Simulation summary

At the PET-OMAD-S (machine-learned potential) level, K₂CdSnBr₆ (space group R3, No. 146) (remark: without LO-TO splitting) shows a maximum zone-center phonon frequency (no LO-TO splitting) of 155 cm⁻¹. According to DFT (PBEsol), diamond cubic elemental tin has a cell volume per atom of 35 Å^3/atom. When it is measured, the volume is 34.19 Å³/atom (diffraction).